{"formula": "trigonal Ga2Al4As5P", "sg": "P3m1", "xc": "LC-ωPBE", "theoretical min. direct gap [eV]": 6.791}
{"formula": "tetragonal Ca5Bi2OSe", "sg": "P4/mmm", "xc": "SG4", "elastic modulus C13 [GPa]": 24.32, "elastic modulus C33 [GPa]": 95.68, "elastic modulus C44 [GPa]": 24.64, "Hill-averaged Poisson ratio": 0.234, "longitudinal sound speed in the polycrystalline material [km/s]": 4.243, "transverse sound velocity v_t of the polycrystalline aggregate [km/s]": 2.502}
{"formula": "tetragonal Li4OBr2", "sg": "I4/mmm", "case": "+1% biaxial strain in the (110) plane", "xc": "AM05", "remark": "doubtful", "harmonic mean of the directional hole effective masses [m_e]": 1.780}
{"formula": "rhombohedral CdCr2TiO6", "sg": "R3", "xc": "PBEsol+DMFT", "maximum dynamically screened moment of a d shell in the paramagnetic state [Bohr magnetons]": 2.904, "largest equal-time local magnetic moment of any d shell [Bohr magnetons]": 3.049}
{"formula": "hexagonal Cu6CoNi", "sg": "P-6m2", "xc": "LDA (VWN)", "remark": "doubtful", "spin polarization around the Fermi energy [%]": -30.06}
{"formula": "trigonal Sr3Ga3Ge2TaO14", "sg": "P321", "case": "+2% biaxial strain in the (0001) plane", "xc": "HSE06", "mean atomic volume [Å^3/atom]": 14.0}
{"formula": "orthorhombic La4RuAg3", "sg": "Pmm2", "xc": "r2SCAN", "elastic Debye temperature θ_D [K]": 151.0}
{"formula": "rhombohedral Pb3Mg2Se5", "sg": "R-3m", "case": "+1% biaxial strain in the (11-20) plane", "xc": "LDA", "theoretical min. direct gap [eV]": 0.668}
{"formula": "orthorhombic AlGa2N2P", "sg": "Imm2", "xc": "MS-PBEl", "harmonic mean of the directional hole effective masses [m_e]": 0.467}
{"formula": "triclinic PtSCl2", "sg": "P-1", "case": "+2.4% biaxial strain in the (100) plane, other dimensions held", "xc": "rev-vdW-DF2", "E(ε) − E(0) [meV atom⁻¹]": 3.869, "mean in-plane stress σ_∥ (positive = tensile) [GPa]": 1.334}
{"formula": "trigonal NiPb4", "sg": "P3121", "xc": "BEEF-vdW", "average DOS within approximately ±0.4 eV of the Fermi level [states/eV per atom]": 0.531}
{"formula": "tetragonal HfTiAg", "sg": "P4/mmm", "xc": "PBEsol", "average DOS within approximately ±0.2 eV of the Fermi level [states/eV per atom]": 0.512, "ΔE relative to I4mm [meV atom⁻¹]": 3.41}
{"formula": "trigonal NbV3Se6Te2", "sg": "P3m1", "case": "on the lattice of NbZr3Se6Te2", "xc": "r2SCAN+D3(BJ)", "net magnetic moment μ [μB per atom]": 0.36}
{"formula": "monoclinic Ti5Mg2", "sg": "C2/m", "xc": "r2SCAN", "volumetric mass density [g/cc]": 3.768, "avg. NN distance r_NN [Å]": 2.877, "lattice constant a [Å]": 9.583, "length of lattice vector b [Å]": 4.092, "unit cell dimension c [Å]": 6.543, "β angle of the conventional unit cell [deg]": 98.41}
{"formula": "C18H10Cl2O2S2", "sg": "P-1", "case": "-1.2% uniaxial strain along [100]", "xc": "rVV10", "lowest optical-branch frequency at the BZ center (negative for an imaginary mode) [1/cm]": 58.08}
{"formula": "rhombohedral nickel monoaluminide", "sg": "R-3m", "xc": "HSE03", "theoretical bandgap [eV]": 0.00, "expt.": "NiAl (CsCl structure, Pm-3m): band gap 0 eV (metallic, no gap)"}
{"formula": "Ta4RhFe3", "sg": "P4/mmm", "case": "+0.75% shear strain between [100] and [001]", "xc": "HSE06", "theoretical bandgap [eV]": 0.00}
{"formula": "GeAsSe", "sg": "Pnna", "xc": "HSE06", "theoretical bandgap [eV]": 2.28}
{"formula": "tetragonal FePt6Ag", "sg": "P4/mmm", "xc": "PBEsol", "formation energy from the elements [eV atom⁻¹]": -0.09}
{"formula": "tetragonal Sr2CuFeO3Se", "sg": "P4/nmm", "case": "on the lattice of Ca2CuFeO3Se", "xc": "r2SCAN", "average DOS within approximately ±0.4 eV of the Fermi level [states/eV per atom]": 0.191, "spin polarization around the Fermi energy [%]": -71.78, "max. atomic spin moment m_s [Bohr magnetons]": 3.831, "expt.": "unstrained Sr2CuFeO3Se (P4/nmm): ordered moment 4.07 μB (for Fe, 1.5 K, neutron powder diffraction)"}
{"formula": "orthorhombic CuSbS", "sg": "Pmn21", "xc": "MACE-MPA-0 (machine-learned potential)", "remark": "without LO-TO splitting", "highest optical phonon frequency at Γ [1/cm]": 269}
{"formula": "orthorhombic Cr3Fe5", "sg": "Cmmm", "xc": "LDA", "net magnetic moment μ [μB per atom]": 0.14}
{"formula": "monoclinic NbWSe5", "sg": "P21/m", "xc": "GFN1-xTB (tight binding)", "mean atomic volume [Å^3/atom]": 18.4}
{"formula": "Zr3NbCN3", "sg": "Amm2", "xc": "PET-OMat-S (machine-learned potential)", "shear modulus (VRH average) [GPa]": 142.3, "polycrystalline Young's modulus (Hill) [GPa]": 356.6, "Hill-averaged Poisson ratio": 0.253, "longitudinal sound speed in the polycrystalline material [km/s]": 7.709, "transverse sound velocity v_t of the polycrystalline aggregate [km/s]": 4.432, "elastic Debye temperature θ_D [K]": 639.2}
{"formula": "tetragonal VZrInAl", "sg": "P4mm", "xc": "LDA", "remark": "doubtful", "mean Fermi speed [10⁵ m/s]": 2.845}
{"formula": "CaAu2GeS2Se2", "sg": "C2", "case": "+2.4% biaxial strain in the (100) plane, other dimensions held", "xc": "vdW-DF-cx", "theoretical bandgap [eV]": 1.23}
{"formula": "tetragonal Ca2Cu2ZnO2S2", "sg": "I4/mmm", "xc": "HSE06", "volumetric mass density [g/cc]": 4.607, "avg. NN distance r_NN [Å]": 2.280, "lattice constant a [Å]": 3.934, "unit cell dimension c [Å]": 17.18, "mean distance d_avg of the 4 nearest atoms from the Ca site [Å]": 2.473}
{"formula": "orthorhombic FeC4O4", "sg": "Ibam", "case": "+1% uniaxial strain along [100]", "xc": "HSE06", "theoretical min. direct gap [eV]": 3.107}
{"formula": "rhombohedral Sc3GaSe3S3", "sg": "R3", "xc": "MACE-MPA-0 (machine-learned potential)", "lowest optical-branch frequency at the BZ center (negative for an imaginary mode) [1/cm]": 69.62}
{"formula": "monoclinic Pb3GeSe4", "sg": "Pm", "case": "P1 order", "xc": "HISS", "theoretical bandgap [eV]": 0.72}
{"formula": "Al5PAs3Sb", "sg": "Imm2", "xc": "optB86b-vdW", "remark": "doubtful: it includes the strain energy of another functional's geometry", "formation energy from the elements [eV atom⁻¹]": -0.43}
{"formula": "trigonal Ti5NbAl2C4", "sg": "P3m1", "xc": "r2SCAN", "average DOS within approximately ±0.4 eV of the Fermi level [states/eV per atom]": 0.318}